- InGa4N5 (Imm2), on the lattice of InAl4N5: r2SCAN average nearest-neighbor distance 1.919 angstrom, average of the 4 shortest interatomic distances from the Ga site 1.911 angstrom
- trigonal SnBi$_4$S$_7$ (P-3m1): r2SCAN+rVV10 heat of formation -0.49 eV per atom
- tetragonal RuCu$_2$Al$_4$ (I4/mmm): MACE-MPA-0 (machine-learned potential) VRH shear modulus G 64.64 GPa, aggregate Young's modulus Y (VRH) 168.1 GPa, stiffness matrix element C11 218.8 GPa, stiffness matrix element C12 88.41 GPa, stiffness matrix element C13 118.2 GPa, stiffness matrix element C33 175.3 GPa
- rhombohedral AgTaCl$_6$ (R-3), at 0.5 GPa: rev-vdW-DF2 average volume per atom 23.8 Å³ per atom
- CdY2O4 (Cmcm): PBEsol average volume per atom 13.7 Å³ per atom
- rhombohedral germanium telluride, at 1.5 GPa: r2SCAN average volume per atom 26.8 Å³ per atom [lab value: GeTe (Fm-3m) at ambient pressure: volume = 26.81 Å³/atom (diffraction)]
- tetragonal TiNbZn$_2$ (P4/mmm), -1% uniaxial strain along [100]: HSE12 lowest optical phonon frequency at Γ (imaginary shown as negative) 166.8 cm-1
- tetragonal Cs$_2$NbOCl$_5$ (I4mm): HSE06 heat of formation -1.99 eV per atom
- tetragonal ZnIn$_2$SnN$_4$ (I-4): LDA (remark: without LO-TO splitting) highest phonon wavenumber at q = 0 (without LO–TO splitting) 617 cm-1
- ThCr2Si2-type LaNi$_2$As$_2$, +1.5% biaxial strain in the (001) plane: r2SCAN-L average volume per atom 17.5 Å³ per atom
- B4P3Sb (Amm2), +0.75% uniaxial strain along [100]: HSE06 calculated E$_g$^dir 1.246 eV
- monoclinic Pt$_2$P$_3$N (P2$_1$): r2SCAN (remark: without LO-TO splitting) highest phonon wavenumber at q = 0 (without LO–TO splitting) 716 cm-1